Calculated properties

Tl<sub>3</sub>Al (P-6m2), pressure: 0.5 GPa; GGA-PBE; lattice constant a 3.414 Å; lattice constant c 10.95 Å; density 9.621 g/cm³; mean distance to the nearest neighbour 3.194 Å; shortest distance from Tl to its first shell of neighbours 3.121 Å; longest distance from Tl to its first shell of neighbours 3.634 Å
Li<sub>4</sub>Co<sub>3</sub>OF<sub>8</sub> (Cm), +2% biaxial strain parallel to (100), zero out-of-plane strain; WC; net magnetic moment 0.6 μB per atom
CuY (Pm-3m); GGA-PBE; bulk modulus 70 GPa [measured: bulk modulus = 70.1 GPa (single crystal, from measured single-crystal elastic constants)]
InAlP2 (P-4m2); GGA-PBEsol; formation energy -0.4 eV per atom
Sn<sub>3</sub>GeSi<sub>2</sub>N<sub>8</sub> (Imm2), (010) biaxial strain, ε = -1.6%; PET-OMAD-S (machine-learned potential); volume 11 Å³ per atom
K2CuBiBr6 (Fm-3m); HSE; computed band gap 1.6 eV
Mo3WSe8 (Pmm2), +0.75% biaxial strain in the (010) plane; DFT-LDA; hole mass (harmonic mean over directions) 0.851 m_e
2H-WSe<sub>2</sub> (P6<sub>3</sub>/mmc), pressure: 1.5 GPa; GLLB-SC; computed band gap 1.2 eV [measured: WSe2 (2H, P63/mmc) at ambient pressure: band gap = 1.2 eV]
LiNbF<sub>6</sub> (R-3); SevenNet-l3i5 (machine-learned potential) (remark: doubtful); formation energy -3.1 eV per atom
Fe<sub>5</sub>Co<sub>2</sub>Ni<sub>3</sub> (P2/m); SCAN; net magnetic moment 1.9 μB per atom
SnSi<sub>3</sub>C<sub>4</sub> (P-43m), (111) biaxial strain, ε = +1%; GW (G0W0 from PBE); computed band gap 2.4 eV
Cd<sub>3</sub>ZnS<sub>3</sub>Se (R3m); PET-OMat-S+D3(BJ) (machine-learned potential); bulk modulus 60 GPa
Rb<sub>5</sub>Cl<sub>3</sub>Br<sub>2</sub> (Immm), (001) biaxial strain, ε = -0.5%; GGA-PBEsol; lattice constant a 4.670 Å; lattice constant b 6.637 Å; lattice constant c 23.66 Å; density 3.140 g/cm³; mean distance to the nearest neighbour 3.281 Å; shortest distance from Rb to its first shell of neighbours 3.259 Å
GeSi<sub>9</sub> (Cm), pressure: 1.5 GPa; r²SCAN; hole mass (harmonic mean over directions) 0.213 m_e
GeSi<sub>5</sub> (I-4m2), (001) biaxial strain, ε = -0.75%; SevenNet-0 (machine-learned potential); lowest optical phonon at the zone centre (negative if imaginary) 129.9 cm⁻¹
Li<sub>2</sub>I<sub>3</sub> (R-3c); DFT-LDA; volume 28 Å³ per atom
InAlN2 (R3m), +0.8% uniaxial strain along [0001]; PBE+D3; mean electron effective mass 0.11 electron masses
SnReS<sub>2</sub>Se<sub>2</sub> (P3m1); PBE+D3(BJ); density 7.002 g/cm³; mean distance to the nearest neighbour 2.543 Å; lattice constant a 3.485 Å; lattice constant c 11.88 Å; mean distance from the Sn site to its 6 nearest neighbours 2.638 Å
IrCu2 (P-3m1), -4.5% biaxial strain in the (0001) plane; GGA-PBE; density of states within about 0.2 eV of the Fermi level 0.578 states/eV per atom; energy relative to the unstrained cell 87.95 meV/atom; mean in-plane stress, positive in tension -26.39 GPa
Cs<sub>3</sub>Mg<sub>2</sub>MnF<sub>9</sub> (P6<sub>3</sub>/mmc); r²SCAN; largest spin moment on one atom 4.640 μB
VSe<sub>2</sub>, two-dimensional structure, uniaxial strain ε<sub>xx</sub> = +3%, x ∥ shortest lattice vector; GGA-PBEsol; net magnetic moment 0.2 μB per atom
ZrGeSi2O8 (P2/m), -1% biaxial strain in the (100) plane; GGA-PBE; lattice constant a 4.513 Å; lattice constant b 2.861 Å; lattice constant c 8.911 Å; density 5.023 g/cm³; mean distance to the nearest neighbour 1.842 Å; shortest distance from Si to its first shell of neighbours 1.798 Å
CaCo<sub>2</sub>O<sub>4</sub> (Pnma); HSE03; computed smallest direct gap 3.341 eV
TiSiC<sub>2</sub> (P3m1), (0001) biaxial strain, ε = +1.2%; PET-OMAD-S (machine-learned potential); energy relative to the unstrained cell 2.806 meV/atom; mean in-plane stress, positive in tension 3.321 GPa
MoAl<sub>5</sub> (P6<sub>3</sub>22); PW91; density of states within about 0.4 eV of the Fermi level 0.195 states/eV per atom
MoRuSi (F-43m); optB88-vdW; volume 16 Å³ per atom
Pb<sub>3</sub>ZrTi<sub>2</sub>O<sub>9</sub> (Cmm2), pressure: 2.5 GPa; PET-OMAD-S (machine-learned potential) (remark: without LO-TO splitting); highest zone-center phonon frequency 750 cm⁻¹
ZrNb<sub>2</sub>MoN<sub>4</sub> (Cm), +3% biaxial strain parallel to (100), zero out-of-plane strain; GGA-PBE; density of states within about 0.2 eV of the Fermi level 0.382 states/eV per atom; energy relative to the unstrained cell 34.72 meV/atom; mean in-plane stress, positive in tension 15.17 GPa
Zn<sub>4</sub>S<sub>3</sub>Te (P3m1); HSE; computed smallest direct gap 1.296 eV
Pb2HfNbO6 (P4mm), at 9 GPa; revPBE (remark: doubtful: it includes the strain energy of another functional's geometry); enthalpy relative to the P4/mmm structure 5.70 meV/atom
In2YAlN4 (Pm); PBE0@PBE; computed smallest direct gap 2.617 eV
LiAg<sub>3</sub>O<sub>2</sub> (Pn-3m); r²SCAN; volume 14 Å³ per atom [measured: LiAg3O2 (Ibam): volume = 14.10 Å³/atom (diffraction)]